Calculated properties

Sr<sub>2</sub>VNbO<sub>6</sub> in C2/m, spins ferromagnetic | DFT-r2SCAN (remark: doubtful) | spin polarisation near the Fermi level 83.79 % | largest spin moment on one atom 1.579 μB
Nb<sub>2</sub>SnVS<sub>8</sub> in Pmm2 | r2SCAN-L (remark: doubtful) | spin polarisation near the Fermi level -16.10 %
AgCeCu<sub>2</sub> in P6<sub>3</sub>/mmc | MS1 (remark: doubtful) | spin polarisation near the Fermi level 67.21 %
Co2Cu5Ni5 in C2/m, +1.5% biaxial strain in the (001) plane | DFT-PBEsol | spin polarisation near the Fermi level -53.47 % | largest spin moment on one atom 1.729 μB | energy relative to the unstrained cell 3.126 meV/atom | mean in-plane stress, positive in tension 2.978 GPa
Ba<sub>2</sub>MnMoO<sub>6</sub> in P4/mmm | DFT-r2SCAN (remark: doubtful) | spin polarisation near the Fermi level -31.07 %
D019 Fe<sub>3</sub>Ge, spins parallel | DFT-PBEsol | spin polarisation near the Fermi level -26.12 % | largest spin moment on one atom 2.060 μB; vs experiment: Fe3Ge (hexagonal kagome, Mn3Sn type, P63/mmc): ordered moment = 2 μB (for Fe)
NiAgPd2Au2 in P3m1 | DFT-PBEsol (remark: doubtful) | spin polarisation near the Fermi level -47.84 %
MnAu<sub>6</sub>Ag<sub>2</sub> in C2/m, -2.4% biaxial strain in the (100) plane | DFT-r2SCAN (remark: doubtful) | spin polarisation near the Fermi level 3.90 % | energy relative to the unstrained cell 9.296 meV/atom